La2O3 in R-3 by LDA -> formation energy -3.68 eV/atom; vs expt.: La2O3 (A-type, P-3m1): formation enthalpy -1794 kJ/mol, or -3.719 eV/atom
Ta3Mo in P4/nmm by LDA -> volume 16.6 Å³/atom
wurtzite MgS in P63mc by DD-r²SCANH -> calculated band gap 5.60 eV
TaGaO4 in No. 216 by optB86b-vdW -> mean electron effective mass 0.75 m_e
ZnSn3O4 in No. 38 by MACE-MPA-0+D3(BJ) (machine-learned potential) -> volume 18.0 Å³/atom
Al3Ru2Mg in No. 123 by GGA-PBEsol -> lowest optical phonon at the zone centre (negative if imaginary) 115.1 cm⁻¹
TlMgRbF4 in No. 107, (001) biaxial strain, ε = +1.2% by r²SCAN -> calculated smallest direct gap 4.733 eV
Ca3GeO in No. 74 by LDA -> volume 20.0 Å³/atom; vs expt.: Ca3GeO (Pm-3m): volume 21.14 Å³/atom (diffraction)